Computed values

Calculations on TaAg4 (space group I4/m) with r2SCAN+SOC yield an E_f of 0.4 eV atom⁻¹.

With MACE-MPA-0 (machine-learned potential), we obtain for a molybdenum atom occupying a chromium lattice site (Mo_Cr) in intermetallic CrAl5 (space group C2/c, monoclinic) (on 1 of 6 sublattice sites) an energy of substitution of -0.9 eV.

With WC, we obtain for the intermetallic V8Mo4Cr(001) surface (space group C2/m, monoclinic) (9.1 Å thin film) a near-Fermi-level density of states (DOS, window half-width ≈ 0.2 eV) of 1.067 states/eV per atom.

Calculations on the intermetallic Ba2LaAg6(10-10) surface (space group P6/mmm, hexagonal) (21.6 Å thin film) with r2SCAN+SOC (remark: doubtful) yield a near-Fermi-level density of states (DOS, window half-width ≈ 0.2 eV) of 0.561 states/eV per atom.

With HSE06, we obtain for a hafnium atom occupying a magnesium lattice site (Hf_Mg) in magnesium metagermanate ilmenite (on 1 of 8 sublattice sites) a calculated max. energy gap near E_F of 3.217 eV and a calculated ε(lowest unoccupied) − ε(highest occupied) of 2.507 eV. In experiments on undoped MgGeO3 (Pbca), the optical gap is 5.68 eV (polycrystal, 295 K, diffuse reflectance).

With optB88-vdW, we obtain for the nickel tin telluride Ni6SnTe2 (space group I4mm, tetragonal) a near-Fermi-level density of states (DOS, window half-width ≈ 0.2 eV) of 0.630 states/eV per atom.

With r²SCAN, we obtain for intermetallic RhPt5 (space group P4/mmm, tetragonal) an atomic volume of 15 Å³ per atom.

With PET-MAD-S 1.6 (machine-learned potential), we obtain for In2Ga5GeP2As6 (space group Amm2) (far pair) a pair binding energy (negative = bound) of 0.243 eV.